First-principles data

triclinic W6Mo3Cr3C7N5 in P1 / r2SCAN+SOC / N(E) within ~0.4 eV of EF 0.327 states/eV per atom
trigonal SrIrRhO6 in P-31c / LDA / N(E) within ~0.4 eV of EF 0.734 states/eV per atom / electron spin polarization in an energy window around EF 6.74 % / largest atomic spin magnetic moment 0.564 μ_B
orthorhombic Fe5Co6Ga in Cmmm / PBEsol / N(E) within ~0.4 eV of EF 0.767 states/eV per atom / electron spin polarization in an energy window around EF -57.56 % / largest atomic spin magnetic moment 2.778 μ_B
trigonal SrY2S3 in P-3m1, ordering with P-3m1 symmetry, 17% of pairs unlike / WC / N(E) within ~0.4 eV of EF 0.333 states/eV per atom
Mn3Sn2 in Pnma, -0.75% biaxial strain in the (001) plane / HSE06 / N(E) within ~0.4 eV of EF 0.353 states/eV per atom / electron spin polarization in an energy window around EF -11.23 % / largest atomic spin magnetic moment 4.348 μ_B; vs measured: unstrained Mn3Sn2 (Pnma): ordered moment = 3 μB (powder, for Mn, neutron diffraction at low temperature)
CuAsSe4 in C2/c / AM05 / N(E) within ~0.4 eV of EF 0.284 states/eV per atom
orthorhombic Hf7AlC2N2 in Pmm2, under 4 GPa / r2SCAN / N(E) within ~0.4 eV of EF 0.440 states/eV per atom
Lu6Se5 in C2/m / r2SCAN+D3(BJ)-ATM / N(E) within ~0.4 eV of EF 0.524 states/eV per atom
monoclinic Sc5TiRu8In2 in P2/m / optB86b-vdW / N(E) within ~0.4 eV of EF 0.838 states/eV per atom
Ti2TaNb5 in P42/mmc, on the lattice of Ti2TaMo5 / PBEsol / N(E) within ~0.4 eV of EF 1.374 states/eV per atom
trigonal Pb3TaZr2O9 in P-3m1 / MVS / N(E) within ~0.4 eV of EF 0.306 states/eV per atom
tetragonal Nb4Ag3Au5 in I4mm / MS0 / N(E) within ~0.4 eV of EF 0.468 states/eV per atom
orthorhombic iridium monophosphide in Pnma / PBEsol / N(E) within ~0.4 eV of EF 0.365 states/eV per atom
Ba3CaRu2S9 in P-3m1 / LDA / N(E) within ~0.4 eV of EF 0.751 states/eV per atom
cubic zirconium dodecaboride in Fm-3m / LDA+SOC / N(E) within ~0.4 eV of EF 0.101 states/eV per atom
monoclinic Sc6Bi2SbS3 in C2/m / r2SCAN / N(E) within ~0.4 eV of EF 0.474 states/eV per atom
trigonal Nb2VSnSe8 in P3m1 / TM / N(E) within ~0.4 eV of EF 0.510 states/eV per atom / electron spin polarization in an energy window around EF 31.10 % / largest atomic spin magnetic moment 1.292 μ_B
Ni3Pd3AgBi in Amm2, no spin / SCAN+rVV10 / N(E) within ~0.4 eV of EF 1.115 states/eV per atom
cubic MnFe3Pt12 in Im-3m / r2SCAN (remark: not the ground state) / N(E) within ~0.4 eV of EF 0.678 states/eV per atom / electron spin polarization in an energy window around EF -11.70 % / modulus of rigidity (Hill average) 94.20 GPa / isotropic Young's modulus in the Voigt–Reuss–Hill (VRH) scheme 250.3 GPa / second-order elastic constant C11 331.6 GPa / second-order elastic constant C12 198.8 GPa
monoclinic Ni3Ag6InSb in Cm, +1% strain applied along the [010] axis / SOGGA / N(E) within ~0.4 eV of EF 0.544 states/eV per atom
orthorhombic GeSnTe4 in Cmc2_1 / rev-vdW-DF2 / N(E) within ~0.4 eV of EF 0.450 states/eV per atom
orthorhombic Fe12GaGe3 in Imm2, ferromagnetic order / r2SCAN / N(E) within ~0.4 eV of EF 0.530 states/eV per atom / electron spin polarization in an energy window around EF -22.64 % / largest atomic spin magnetic moment 2.500 μ_B
monoclinic TaNb3Co4P4 in Pm / r2SCAN / N(E) within ~0.4 eV of EF 0.672 states/eV per atom
rhombohedral MnFeCo4Ga2 in R3m, (11-20) biaxial strain, ε = +3.6% / PBEsol / N(E) within ~0.4 eV of EF 0.649 states/eV per atom / electron spin polarization in an energy window around EF 18.89 % / largest atomic spin magnetic moment 2.872 μ_B / E(ε) − E(0) 33.04 meV/atom / direction-averaged in-plane stress σip (positive for tension) 12.05 GPa